Simulation summary

According to PET-OMat-S (machine-learned potential), Ga6 In1 N2 P2 Sb3 [Cm] has a Debye temperature (elastic) of 277.1 K.
According to DD-RSH-CAM, Zn incorporated on the Mn sublattice in strontium manganese fluoride (SrMn$_{2}$F$_{6}$) [C2/m] (substitution level 1/8) (remark: not the ground state) has a calculated largest energy gap near the Fermi level of 9.059 eV, a calculated E$_{LUMO}$ − E$_{HOMO}$ of 9.059 eV, a net magnetic moment of the simulation cell (spin only) of 35 Bohr magnetons and a maximum spin magnetic moment on a single atom of 4.506 Bohr magnetons.
At the HISS level, the (001) facet of calcium bismuth fluoride (Ca$_{2}$BiF) [P2$_{1}$/c] (thickness t = 13.8 Å) shows a calculated band gap E$_{g}$ of 1.7 eV.
At the r²SCAN+SOC level, Ge substituting for C (next to 2 Ta and 4 Ti) in TaTi3C4 [Pm-3m] (1 in 16) shows a DOS near E$_{F}$ (about ±0.4 eV) of 0.259 states/eV per atom.
At the HSE06 level, potassium iridium sulfide (KIrS$_{2}$) [P$\bar{3}$m1] shows a formation energy from the elements of -0.9 eV atom⁻¹.
According to SevenNet-l3i5 (machine-learned potential), a neutral As monovacancy (next to 2 Ni, 2 Pd and 3 Zr) in zirconium palladium nickel arsenide (Zr$_{3}$PdNi$_{3}$As$_{4}$) [Pm] (pure-element reservoirs, 33-atom supercell) has a defect formation enthalpy ΔH$_{f}$ of 2.6 eV.
At the PBEsol level, Sc2HfIn3 [P4/mmm] shows a lowest zone-center optical phonon frequency (negative if imaginary) of 65.32 cm^-1.
According to HSE06, Fe incorporated on the Ga sublattice (site 3 of 8) in Ga8 N3 P3 Sb2 [Cm] (12.5% Fe substitution) has a net magnetic moment of the simulation cell (spin only) of 3.8 Bohr magnetons and a maximum spin magnetic moment on a single atom of 3.474 Bohr magnetons.
According to MVS, intermetallic FePtNi$_{6}$ [P$\bar{6}$m2] has a total magnetic moment per atom of 1.0 μB per atom.
According to rigid-ion Morse (force field), the (100) facet of magnesium zinc oxide (MgZn$_{2}$O$_{3}$) [Pmn2$_{1}$] (thickness t = 9.7 Å) has a surface energy σ of 1.3 J m⁻².
At the PBEsol level, a neutral Tl vacancy in AgTlVF6 [F-43m] (36-atom cell, from the pure elements) shows a defect formation enthalpy ΔH$_{f}$ of 0.9 eV.
According to r²SCAN+SOC, barium zinc selenide (BaZnSe$_{2}$) [P4$_{2}$/m] (remark: doubtful: it includes the strain energy of another functional's geometry) has a formation energy from the elements of -1.5 eV atom⁻¹.
According to LDA, the (100) surface of Na2MgSnSe4 [I-4] (17.2 Å film) has an ionization energy of 5.8 eV.
At the PBEsol level, Bi incorporated on the P sublattice (site 2 of 2) in ordered NbAs$_{0.5}$P$_{0.5}$ [C2] (substitution level 1/9) shows an energy of substitution of 3.5 eV.
At the PBEsol level, a neutral Cr monovacancy (site 3 of 3) in intermetallic V$_{3}$Cr$_{5}$ [Cmmm] (V-rich limit, 32-atom supercell) shows a defect formation enthalpy ΔH$_{f}$ of 3.0 eV.
At the r2SCAN level, Mn6GeSi [Pm-3] (remark: doubtful: the run may have ended in a false, metastable or unconverged electronic or spin state) shows a unit-cell parameter a of 4.536 Å, a density ρ of 7.659 g cm⁻³, an average distance from each atom to its closest neighbor of 2.320 Å and a mean Si–neighbor distance (12 nearest neighbors) of 2.531 Å.
At the r2SCAN level, a neutral Pt monovacancy (site 3 of 3) in intermetallic VPt$_{5}$Ni$_{6}$ [Immm] (cell size N$_{atoms}$ = 36) shows a DOS near E$_{F}$ (about ±0.4 eV) of 1.298 states/eV per atom.
According to r²SCAN+D3(BJ), indium telluride (InTe) [C2/m] has a Voigt–Reuss–Hill shear modulus of 12.99 GPa, an E$_{Hill}$ of 32.65 GPa and a Voigt-Reuss-Hill Poisson ratio ν$_{VRH}$ of 0.256.
According to vdW-DF3-opt1, the (010) facet of calcium lanthanum nitride (Ca$_{5}$LaN$_{4}$) [C2/m] (thickness t = 7.2 Å) has a DOS near E$_{F}$ (about ±0.2 eV) of 0.297 states/eV per atom.
According to vdW-DF, perovskite RbCaH$_{3}$ has a hole conductivity effective mass (directional harmonic mean) of 1.758 mₑ, a Voigt–Reuss–Hill shear modulus of 19.19 GPa, an E$_{Hill}$ of 45.12 GPa, an elastic modulus C$_{11}$ of 48.07 GPa, an elastic modulus C$_{12}$ of 10.72 GPa and an elastic modulus C$_{44}$ of 19.54 GPa.
According to PBEsol, strontium indium germanide (Sr$_{3}$In$_{4}$Ge$_{2}$) [C2/m] has an average volume per atom of 27 Å³/atom.
At the SG4 level, the (100) facet of strontium nickel germanide (SrNiGe$_{2}$) [Cmmm] (thickness t = 10.3 Å) shows a DOS near E$_{F}$ (about ±0.2 eV) of 0.582 states/eV per atom.
At the r2SCAN level, Ga incorporated on the In sublattice in intermetallic CuInSn [F$\bar{4}$3m] (25% Ga substitution) shows a unit-cell parameter a of 6.302 Å, a mean distance between the dopant and its 4 nearest neighbours of 2.644 Å and a relative change in mean atomic volume of -2.167 %.
According to r2SCAN, the (100) surface of SrCuSeF [P4/nmm] (6.0 Å film) has a calculated band gap E$_{g}$ of 1.0 eV. In experiments on SrCuSeF (P4/nmm), the band gap is 2.8 eV (film, UV-vis-NIR optical transmission).